Simulation summary

At the r2SCAN level, wurtzite AlN [No. 186] (+0.75% biaxial strain in the (0001) plane) (remark: without LO-TO splitting) shows a highest Γ-point phonon frequency of 735 1/cm. Measurements on AlN (F-43m) find a highest zone-centre phonon of 646 cm⁻¹ (film, infrared spectroscopic ellipsometry).

At the PET-OMat-S (machine-learned potential) level, IrPd7Ge2Si6 [No. 6] (remark: without LO-TO splitting) shows a highest Γ-point phonon frequency of 373 1/cm.

At the PBE level, HgZnSTe [P-4m2] (remark: without LO-TO splitting) shows a highest Γ-point phonon frequency of 250 1/cm.

According to PBE, a free-standing 2D crystal of ReTe2 (on the lattice of WTe2) (remark: without LO-TO splitting) has a highest Γ-point phonon frequency of 195 1/cm.

At the MACE-MPA-0 (machine-learned potential) level, RuCoAl2 [No. 123] (+4.5% shear strain between [110] and [001]) (remark: without LO-TO splitting) shows a highest Γ-point phonon frequency of 364 1/cm.

According to PBE, hexagonal-diamond Ge [No. 194] (+3% uniaxial strain along [11-20]) (remark: without LO-TO splitting) has a highest Γ-point phonon frequency of 271 1/cm. In experiments on unstrained Ge (4-layer polytype, P63/mmc), the highest zone-centre phonon is 299 cm⁻¹ (powder, Raman).

According to PBEsol, In2GaAlN4 [I-4] (+3% biaxial strain in the (001) plane) (remark: without LO-TO splitting) has a highest Γ-point phonon frequency of 646 1/cm.

According to PBE, cubic BaSnO3 [Pm-3m] (-2.4% biaxial strain in the (110) plane) (remark: without LO-TO splitting) has a highest Γ-point phonon frequency of 664 1/cm. In the lab, BaSnO3 (cubic perovskite, Pm-3m) shows a highest zone-centre phonon of 723 cm⁻¹ (single crystal, LO3 mode, flux-grown, far-IR spectroscopy).

According to MACE-MPA-0 (machine-learned potential), FeB-type TiSi [Pnma] (remark: without LO-TO splitting) has a highest Γ-point phonon frequency of 402 1/cm.

At the PET-MAD-S 1.6 (machine-learned potential) level, rock-salt TiN (+1.5% biaxial strain in the (001) plane) (remark: without LO-TO splitting) shows a highest Γ-point phonon frequency of 547 1/cm.

At the PBE level, FeSbAs [Pmn21] (remark: without LO-TO splitting) shows a highest Γ-point phonon frequency of 297 1/cm.

According to MACE-MPA-0 (machine-learned potential), Ge5Si [No. 156] (remark: without LO-TO splitting) has a highest Γ-point phonon frequency of 346 1/cm.

At the MACE-MPA-0 (machine-learned potential) level, ordered Ta0.5Nb0.5Ir [No. 123] (-0.8% biaxial strain in the (001) plane) (remark: without LO-TO splitting) shows a highest Γ-point phonon frequency of 197 1/cm.

According to PBEsol, monoclinic Ag2CO3 (+4.5% biaxial strain in the (100) plane) (remark: without LO-TO splitting) has a highest Γ-point phonon frequency of 1479 1/cm.

At the PBE level, rock-salt LiF (-1% uniaxial strain along [001]) (remark: without LO-TO splitting) shows a highest Γ-point phonon frequency of 309 1/cm. In the lab, unstrained LiF (Fm-3m) shows a highest zone-centre phonon of 305.2 cm⁻¹.

According to PET-MAD-S 1.6 (machine-learned potential), NaAg4I5 [No. 12] (remark: without LO-TO splitting) has a highest Γ-point phonon frequency of 145 1/cm.